Simulation summary

Compound, Symmetry, Functional, Remark, Result, experimental value
HgMgGeSiAsP3, "P1, no. 1", r²SCAN+rVV10, -, formation energy -0.24 eV per atom, -
molybdenum oxide (MoO2), "I4/m, no. 87", DFT (r2SCAN), -, V/N 12.5 Å^3/atom, MoO2 (P21/c): volume 10.96 Å³/atom (diffraction)
intermetallic Ba5NiPd3Zn, "Cmc21, no. 36", DFT (r2SCAN), -, V/N 31.6 Å^3/atom, -
gallium plutonium oxide (Ga5Pu3O12), "Ia-3d, no. 230", DFT (r2SCAN), with spin-orbit coupling, E_hull (compound itself excluded from the hull) 59 meV atom⁻¹, -